| Formula | Symmetry | Method | Remark | Result | expt. |
|---|---|---|---|---|---|
| RbAl(SO4)2 | P-3m1 | r2SCAN meta-GGA | - | average volume of rubidium atoms by Bader partitioning 26.0 Å^3; average volume of aluminum atoms by Bader partitioning 3.1 Å^3; average volume of sulfur atoms by Bader partitioning 3.4 Å^3; average volume of oxygen atoms by Bader partitioning 15.8 Å^3 | - |
| AlZn17Sc | R3m | r2SCAN meta-GGA | - | Sc-3d N(EF) per eV per Sc atom 0.62; Zn-3d N(EF) per eV per Zn atom 0.006; Al-3p N(EF) per eV per Al atom 0.35 | - |
| FeCuO | P4/nmm | r2SCAN meta-GGA | - | ρλ figure of merit along the worst transport axis 165 ×10⁻¹⁶ Ω m² | - |
| Ca3Ir3Zn | Cmcm | r2SCAN meta-GGA | - | Ca-3d N(EF) per eV per Ca atom 0.13; Ir-5d N(EF) per eV per Ir atom 0.68; Zn-3d N(EF) per eV per Zn atom 0.021 | - |
| MgFeVP4O14 | P1 | r2SCAN+U | - | n(Fe 3d) per atom summed over filled states 5.6; VBM-referenced center of mass of the occupied Fe 3d partial DOS -7.33 eV; n(V 3d) per atom summed over filled states 3.0; VBM-referenced center of mass of the occupied V 3d partial DOS -2.12 eV; n(P 3p) per atom summed over filled states 1.1; VBM-referenced center of mass of the occupied P 3p partial DOS -6.90 eV | - |
| PtPd4V5 | P4/mmm | r2SCAN meta-GGA | - | B0 171 GPa | - |
| BiClF8 | P-1 | r2SCAN+rVV10 | - | volume 14 Å3/atom | volume 15.43 Å³/atom (diffraction) |
| Ga3CuAs2Se2 | P-4m2 | r2SCAN meta-GGA | - | basal-plane hole effective mass 0.51 m_e; c-axis hole mass mh,c 0.87 m_e | - |
| Li15N8H9 | Pc | r2SCAN with spin–orbit coupling | - | spin splitting of the valence band 0.00 meV; CB spin splitting 0.00 meV | - |
| HfRb2Cl4F2 | C2/m | r2SCAN+rVV10 | - | volume 24 Å3/atom | - |
| Ra3SiO5 | I4/mcm | r2SCAN meta-GGA | - | r²SCAN energy gap without spin-orbit interaction 3.85 eV | - |
| Mn4CoCuS8 | F-43m | r2SCAN with spin–orbit coupling | - | magnetic polarization J (spin only) 0.58 T | - |
| V3Ba2HP6O22 | P-1 | r2SCAN+U | - | Curie point Tc 5.2 K; mean-field ordering temperature 7.8 K; Weiss constant θ 7.5 K; magnon bandwidth 3.4 meV; stiffness constant D in the magnon dispersion E = Dq² 7.2 meV Å²; exchange stiffness parameter 0.04 pJ/m | - |
| BaTiO3 | Amm2 | r2SCAN meta-GGA | - | electron effective mass along the a axis 0.66 m_e; electron effective mass along c 1.2 m_e; electron effective mass along [010] 1.7 m_e | BaTiO3 (P4mm): electron mass 6.5 m_e (n-type); BaTiO3 (phase not stated): electron mass 10 m_e (smallest effective mass, slightly oxygen-deficient) |
| Bi2SrRa3O9 | P-3m1 | r2SCAN shifted to the HSE06 gap | - | refractive index in the long-wavelength limit 2.20; electronic part of the relative permittivity (εel) 4.84; refractive index n (λ = 589 nm) 2.43; Δn (long-wavelength limit) 0.013; birefringence Δn at 589 nm 0.079; direct absorption edge (α = 1 μm⁻¹) 1.73 eV | - |
| PdSr2Ge | R3m | r2SCAN+rVV10 | - | Vzz at the Pd nucleus 11.9 ×10²¹ V/m²; η of the EFG at Pd 0.00; absolute value of the nuclear quadrupole coupling constant of palladium 189 MHz; highest ν_NQR(Pd) 56.8 MHz; Vzz at the Ge nucleus 2.73 ×10²¹ V/m²; η of the EFG at Ge 0.00 | - |
| InYBa2O5 | Cmc21 | r2SCAN meta-GGA | - | stiffness matrix element C44 51.1 GPa; stiffness matrix element C55 28.7 GPa; stiffness matrix element C66 51.9 GPa | - |
| YCd4O10B3 | Cm | r2SCAN meta-GGA | - | electron effective mass along [010] 0.38 m_e; electron eff. mass (14° off the (100) normal) 0.39 m_e; me* (14° from [001]) 0.45 m_e | - |
| Li2PbCl4 | I-42d | r2SCAN with spin–orbit coupling | - | spin splitting of the valence band 5 meV; CB spin splitting 22 meV; conduction-band spin-splitting coefficient α 0.27 eV Å | - |
| SnIn2Ba8 | Immm | r2SCAN meta-GGA | - | total ms (with SOC) 1.48 μB per formula unit | - |
| Co2Ba2CsF11 | I-4m2 | r2SCAN+U shifted to the HSE06 gap | - | direct absorption edge (α = 1 μm⁻¹) 4.30 eV; computed absorption onset energy minus bandgap 0.16 eV; direct absorption edge (α = 10 μm⁻¹) 4.41 eV; α_direct at λ = 589 nm 0.00 per μm; ideal solar conversion efficiency of a 0.5 micron thick PV cell without phonon-assisted absorption 0.0 % | - |
| Li2CaSiO4 | I-42m | r2SCAN meta-GGA | - | Vzz at the Li nucleus 0.29 ×10²¹ V/m²; η of the EFG at Li 0.00; absolute value of the nuclear quadrupole coupling constant of lithium 0.281 MHz; highest ν_NQR(Li) 0.140 MHz; Vzz at the Ca nucleus 1.13 ×10²¹ V/m²; η of the EFG at Ca 0.00 | - |
| TiZr3Nd4O14 | R-3m | r2SCAN meta-GGA | 4f levels left out | convex hull distance ΔE_hull 14 meV atom⁻¹; density ρ 6.23 g/cm³ | - |
| Zn2Pd4Ca | Fmmm | r2SCAN meta-GGA | - | average partial charge on calcium by Bader partitioning 1.40 e; average partial charge on palladium by Bader partitioning -0.48 e; average partial charge on zinc by Bader partitioning 0.25 e | - |
| In5Cu | P4/mmm | r2SCAN meta-GGA | - | ωp 9.01 eV; √⟨v_F²⟩ 13.2 ×10⁵ m/s; interconnect figure of merit ρλ 8.54 ×10⁻¹⁶ Ω m²; plasma frequency along the direction where it is lowest 8.91 eV; maximum Drude plasma frequency 9.06 eV; ρ0λ along the best axis 8.42 ×10⁻¹⁶ Ω m² | - |
| BaFe2P4O14 | P-1 | r2SCAN+U | - | electron DOS effective mass 21 m_e; Nc at 300 K 2.4e+21 cm^-3; energy separation to the next conduction band of the same spin 0.04 eV; effective mass of a hole (m*h) 11 m_e; density-of-states mass md* for holes 10 m_e; effective DOS Nv (T = 300 K) 8e+20 cm^-3 | - |
| ruthenium tetraoxide (RuO4) | C2/c | r2SCAN+rVV10 | - | electron effective mass along [010] 2.0 m_e; me* (22° from [001]) 2.5 m_e; electron eff. mass (22° off the (100) normal) 3.9 m_e | - |
| AlNb2Ta3 | Cmmm | r2SCAN meta-GGA | - | unscreened free-carrier plasma energy ħω_p 4.50 eV; lowest unscreened intraband plasma energy over electric-field directions 3.88 eV; energy of the lowest plasmon mode 20.85 eV; solar absorptance of an opaque sample 38 %; visible transmittance T_vis at a film thickness of 10 nm 17 %; hyperbolic spectral bandwidth Δ(ħω) 0.00 eV | - |
| Al3CuPd2Y3 | P-62m | r2SCAN meta-GGA | - | Vzz at the Cu nucleus -2.33 ×10²¹ V/m²; η of the EFG at Cu 0.00; absolute value of the nuclear quadrupole coupling constant of copper 12.4 MHz; highest ν_NQR(Cu) 6.19 MHz; Vzz at the Al nucleus 0.52 ×10²¹ V/m²; η of the EFG at Al 0.20 | - |
| scheelite-type samarium orthoarsenate | - | r2SCAN shifted to the HSE06 gap | - | refractive index in the long-wavelength limit 1.87; electronic part of the relative permittivity (εel) 3.51; refractive index n (λ = 589 nm) 1.90; Δn (long-wavelength limit) 0.025; birefringence Δn at 589 nm 0.026; constringence 55 | - |
| Bi3O4At | P4/mmm | r2SCAN meta-GGA | - | in-plane electron effective mass m*ab 0.14 m_e; electron effective mass along c 0.62 m_e | - |
| Cr2MnK2S6 | C2/m | r2SCAN meta-GGA | - | electron effective mass along [010] 2.2 m_e; electron eff. mass (17° off the (100) normal) 2.2 m_e; me* (17° from [001]) 3.6 m_e | - |